{"compound": "Ga5As3Se3", "space_group": "Pmm2", "system": "S substituting for As (site 1 of 2), 1 in 12", "experiment": "undoped Ga2.5As1.5Se1.5 (alloy, sphalerite, F-43m): band gap = 1.6 eV (conductivity and Hall vs temperature)", "method": "HSE06", "theoretical widest gap near the Fermi level [eV]": 1.102, "theoretical gap between filled and empty levels [eV]": 0.000}
{"compound": "monoclinic ordered PtTe₀.₇₅Se₁.₂₅", "space_group": "Pm", "method": "r2SCAN", "remark": "doubtful: it includes the strain energy of another functional's geometry", "energy of mixing from PtTe2 and PtSe2 in the Pnma structure [meV/atom]": 0.222}
{"compound": "BaOsFeO6", "space_group": "P312", "system": "(11-20) surface, 7.6 Å film", "method": "PBEsol", "surface energy [J/m²]": 0.7}
{"compound": "VSn2S5Se", "space_group": "Cm", "system": "sheet, 1 layer", "method": "MGGAC", "remark": "doubtful", "electron affinity [eV]": 6.5}
{"compound": "hexagonal MnSn (10-10)", "space_group": "P6/mmm", "system": "7.7 Å film", "method": "HISS", "work function [eV]": 4.3}
{"compound": "tetragonal SrRhGeSi₂", "space_group": "I4mm", "method": "HSE06", "density of states within about 0.4 eV of the Fermi level [states/eV per atom]": 0.322}
{"compound": "monoclinic CuBi₂S₄", "space_group": "C2/m", "method": "BLYP", "density of states within about 0.4 eV of the Fermi level [states/eV per atom]": 0.462}
{"compound": "orthorhombic ordered Ta₁.₅Nb₂.₅N₃", "space_group": "Amm2", "method": "PET-OMat-S (machine-learned potential)", "volume [Å³ per atom]": 12}
{"compound": "LaPdSi", "space_group": "I41md", "method": "r2SCAN+D3(BJ)-ATM", "volume [Å³ per atom]": 22}
{"compound": "ThCr2Si2-type NpCo₂Si₂", "method": "MVS", "remark": "not the ground state", "density of states within about 0.4 eV of the Fermi level [states/eV per atom]": 0.793, "spin polarisation near the Fermi level [%]": 26.42, "largest spin moment on one atom [μB]": 3.325}
{"compound": "cubic Sc₂Zr₆SO", "space_group": "Fm-3m", "method": "r2SCAN", "volume [Å³ per atom]": 21}
{"compound": "delafossite ScAgO₂ (11-20)", "system": "8.0 Å film", "experiment": "bulk ScAgO2 (R-3m): optical gap = 3.8 eV (powder, diffuse reflectance)", "method": "r2SCAN+D3(BJ)", "theoretical band gap [eV]": 2.5}
{"compound": "monoclinic Mg₂GaGe", "space_group": "P2₁/m", "method": "PBEsol", "energy of formation [eV per atom]": -0.2}
{"compound": "tetragonal Mg₂Sc₂Pd₅Pt₇", "space_group": "I-42m", "method": "MACE-MPA-0 (machine-learned potential)", "shear modulus (Hill average) [GPa]": 61.92, "Young's modulus (Hill average) [GPa]": 163.5, "highest zone-centre vibration of the computed cell [cm⁻¹]": 248.2, "energy of mixing from MgScPd6 and MgScPt6 in the P4/mmm structure [meV/atom]": -12.57, "Poisson's ratio (Hill average)": 0.320, "longitudinal speed of sound in a polycrystal [km/s]": 4.209}
{"compound": "Cs2SeF2Cl4", "space_group": "I4/mmm", "system": "Bi substituting for Se, 1 in 4", "method": "HSE06", "theoretical widest gap near the Fermi level [eV]": 2.361, "theoretical gap between filled and empty levels [eV]": 0.971, "net spin moment of the cell [μB]": 1, "largest spin moment on one atom [μB]": 0.141}
{"compound": "monoclinic Sn₆Te₃Se₂", "space_group": "C2/m", "method": "LDA", "remark": "doubtful: it includes the strain energy of another functional's geometry", "energy of mixing from Sn6Se5 and Sn6Te5 in the C2/m structure [meV/atom]": -6.228}